{"compound": "Pb5ZrTi4O15", "space_group": "Cmm2, No. 35", "method": "r2SCAN", "E_f [eV per atom]": -2.6}
{"compound": "CoNiSi", "space_group": "Pnma, No. 62", "method": "r2SCAN", "remark": "the magnetic order is undecided", "max. atomic moment [μB]": 1.16, "saturation magnetic polarisation J_s [T]": 0.46, "magnitude of the spin polarization at the Fermi level [%]": 1, "ferromagnetic stabilization energy relative to the lowest competing magnetic order [meV per magnetic atom]": 0.0}
{"compound": "CsP5", "space_group": "Pmc2_1, No. 26", "method": "r2SCAN+rVV10", "bulk modulus K [GPa]": 25}
{"compound": "Zn32O15Se16S", "space_group": "I-4, No. 82", "method": "r2SCANh", "calculated E_g^SOC [eV]": 1.65, "mass density [g/cm^3]": 5.66, "decomposition energy ΔE_d (compound minus competing phases) [meV/atom]": 107}
{"compound": "half-Heusler LiMgP", "space_group": "F-43m", "system": "(211) surface", "method": "r2SCAN", "surface energy γ [J/m^2]": 1.1}
{"compound": "Ge32SbSe31", "space_group": "Pm-3m, No. 221", "method": "r2SCAN", "mass density [g/cm^3]": 5.72, "decomposition energy ΔE_d (compound minus competing phases) [meV/atom]": 110, "atomization energy per atom [eV per atom]": 3.32, "density of states at the Fermi level [per eV per atom]": 0.11}
{"compound": "MnCo5Ga2", "space_group": "I4/mmm", "method": "r2SCAN", "elongation of the equilibrium crystal shape": 1.03, "Wulff shape flatness": 1, "area-weighted mean surface energy from the Wulff construction [J/m^2]": 2.04, "formation energy of a 5-nanometer particle [eV per atom]": 0.045, "ECS sphericity": 0.95}
{"compound": "Hf2Ni3Si4", "space_group": "Cmce", "method": "r2SCAN", "E_f [eV per atom]": -0.8}
{"compound": "Sn", "space_group": "Fm-3m", "system": "(100) surface", "method": "r2SCAN", "WF [eV]": 4.2, "measured": "Sn (I41/amd): work function 4.4 eV ((100) face)"}
{"compound": "Ca3SiO", "space_group": "Pnma, No. 62", "method": "r2SCAN", "cell volume per atom [A^3/atom]": 21, "measured": "volume 20.98 Å³/atom (diffraction)"}
{"compound": "Mg31Ru32TlP32", "space_group": "Cm, No. 8", "method": "PBEsol", "cell volume per atom [A^3/atom]": 15}
{"compound": "ZnGa4As4S", "space_group": "R3m, No. 160", "method": "r2SCAN", "r2SCAN high-frequency relative permittivity": 9.98}
{"compound": "LaIrO4", "space_group": "P2_1/c, No. 14", "method": "r2SCAN", "mass density [g/cm^3]": 8.24, "decomposition energy ΔE_d (compound minus competing phases) [meV/atom]": 37, "atomization energy per atom [eV per atom]": 5.79, "density of states at the Fermi level [per eV per atom]": 0.25}
{"compound": "Fe3Al2Ge", "space_group": "C2/m, No. 12", "method": "r2SCAN+rVV10", "cell volume per atom [A^3/atom]": 12}
{"compound": "Ni15RhSi8O32", "space_group": "P-1", "system": "(11-1) surface", "method": "r2SCAN+U", "surface energy γ [J/m^2]": 1.9}
{"compound": "ZrMoO4", "space_group": "I4_1/amd, No. 141", "method": "HSEsol", "cell volume per atom [A^3/atom]": 10}
{"compound": "M-NdTaO4", "method": "HSE06", "remark": "4f levels left out", "calculated direct band gap [eV]": 5.85, "calculated E_g^SOC [eV]": 5.64}
{"compound": "Y4Mg3In", "space_group": "Im-3m, No. 229", "method": "r2SCAN", "cell volume per atom [A^3/atom]": 27}
{"compound": "Zn2InSbO6", "space_group": "R3, No. 146", "method": "r2SCAN", "remark": "no self-trapped carrier was found", "E_ST (electron) [eV]": 0.00, "energy gain from electron self-localization on a metal or metalloid atom [eV]": 0.00}
{"compound": "In4As3Se", "space_group": "I-42m, No. 121", "method": "r2SCAN+rVV10", "mass density [g/cm^3]": 5.37, "decomposition energy ΔE_d (compound minus competing phases) [meV/atom]": 104, "atomization energy per atom [eV per atom]": 3.14, "density of states at the Fermi level [per eV per atom]": 0.27}
{"compound": "Ba2LaAg5S6", "space_group": "C2/m, No. 12", "method": "the study of doping limits (r2SCAN+rVV10, against HSE06's band edges)", "depth of the n-type pinning level below the bottom of the conduction band [eV]": 0.708}
{"compound": "Na2GeTeO6", "space_group": "P-31c, No. 163", "method": "r2SCAN", "bulk modulus K [GPa]": 88}
{"compound": "Cd4Ta2O9", "space_group": "P-3c1, No. 165", "method": "r2SCAN", "cell volume per atom [A^3/atom]": 13}
{"compound": "Be15CrS16", "space_group": "R3m", "method": "r2SCAN", "calculated electronic band gap [eV]": 0.5}
{"compound": "Y17FeZr6O36", "space_group": "P1, No. 1", "method": "HSE06", "calculated electronic band gap [eV]": 1.4}
{"compound": "A15 Nb3Te", "system": "cobalt interstitial (Co_i)", "method": "r2SCAN", "E_bind (single Co interstitial) [eV]": -3.27, "ΔV_rel(Co_i) [Å³]": 18.2, "net cell magnetic moment change ΔM for one added Co atom [μB]": 0.00}
{"compound": "MgGeSb2", "space_group": "I-42d", "method": "r2SCAN", "mass density [g/cm^3]": 4.50, "decomposition energy ΔE_d (compound minus competing phases) [meV/atom]": 76, "atomization energy per atom [eV per atom]": 2.81}
{"compound": "MgHg2Cd2Te5", "space_group": "Cm, No. 8", "method": "r2SCAN+rVV10", "net magnetic moment μ [Bohr magnetons per atom]": 0.0}
{"compound": "Cs2SiSe4", "space_group": "C2/m, No. 12", "method": "r2SCAN+rVV10", "bulk modulus K [GPa]": 17}
{"compound": "ThHg3(10-10)", "space_group": "P6_3/mmc, No. 194", "method": "RPBE", "H adsorption energy (RPBE) [eV]": 0.13}
{"compound": "rock salt NaBr", "space_group": "Fm-3m, No. 225", "method": "r2SCAN+rVV10", "E_f [eV per atom]": -1.8, "measured": "formation enthalpy -359.9 kJ/mol (298 K, thermochemical tables)"}
{"compound": "Cu23Ag17", "space_group": "P1, No. 1", "system": "oxygen interstitial (O_i)", "method": "r2SCAN", "E_bind (single O interstitial) [eV]": 0.94, "ΔV_rel(O_i) [Å³]": 10.4, "net cell magnetic moment change ΔM for one added O atom [μB]": 0.00}